Calculated properties

orthorhombic InCuSSe (No. 24) / PBE0 / volume per atom 22.9 A^3/atom
orthorhombic Au2CaSi2 (No. 69) / SevenNet-0 (machine-learned potential) / volume per atom 19.4 A^3/atom; vs observed: Au2CaSi2 (I4/mmm): volume = 18.70 Å³/atom (diffraction)